{"formula": "Pb2SeTe", "sg": "P4mm", "case": "(110) surface, 9.5 Å film", "xc": "GGA-PBEsol", "calculated energy band gap [eV]": 0.45, "observed": "bulk PbSe0.5Te0.5 (alloy, Fm-3m): band gap 0.3 eV (300 K, optical gap)"}
{"formula": "ordered GaP0.25As0.5Sb0.25", "sg": "#156", "case": "carbon dopant on a phosphorus site (C_{P}), on 1 of 4 sublattice sites", "xc": "GGA-PBEsol", "lattice constant a [Å]": 3.968, "unit-cell parameter c [Å]": 13.29, "avg. dopant–NN distance (4 neighbors) [Å]": 2.072, "atomic volume change ΔΩ/Ω_0 [%]": -3.471}
{"formula": "ordered Sn0.1875Ge0.125Si0.6875", "sg": "#8", "case": "neutral antisite tin on the germanium sublattice (Sn_{Ge}) (next to 1 Si and 3 Sn), vs. pure elements, 48 atoms/cell", "xc": "MS2", "remark": "doubtful: it includes the strain energy of another functional's geometry", "energy of formation [eV]": 0.58}
{"formula": "Mo4Se5STe2", "case": "sheet", "xc": "GGA-PBEsol", "remark": "doubtful", "electron affinity χ [eV]": 3.68}
{"formula": "ordered In0.8Ga0.2P0.8As0.2", "sg": "#8", "case": "(010) surface plane, 6.2 Å thick film", "xc": "PBE+D3(BJ)", "electron affinity χ [eV]": 4.48}
{"formula": "Bi2Pd", "sg": "I4/mmm", "case": "sheet, 1 layer", "xc": "vdW-DF-cx", "density of states within about 0.2 eV of the Fermi energy [states/eV per atom]": 0.387}
{"formula": "ordered Zr0.5Ti0.5Si2", "sg": "#22", "case": "arsenic dopant on a silicon site (As_{Si}) (next to 9 Si, 2 Ti and 3 Zr), dopant: As, 25%", "xc": "WC", "density of states within about 0.4 eV of the Fermi energy [states/eV per atom]": 0.329}
{"formula": "Zr3CN2", "sg": "#71", "case": "(010) surface plane, 9.3 Å thick film", "xc": "GGA-PBEsol", "work function [eV]": 2.63}